Compound, Symmetry, System, Theory, Volume per atom [Å³/atom], measured
V4N, Pm-3m, -0.5% biaxial strain in the (110) plane, hybrid DFT (HSE06), 11.9, -
HgAsSb, P3m1, under biaxial strain of +2% in the (0001) plane, DFT (LDA), 24.4, -
LaCrRh6, P4/mmm, -, MS0, 15.0, -
antiperovskite Ba3SnO, Pm-3m, +1.5% uniaxial strain along [001], MACE-MPA-0 (machine-learned potential), 33.4, unstrained Ba3SnO (Pm-3m): volume 32.34 Å³/atom (diffraction)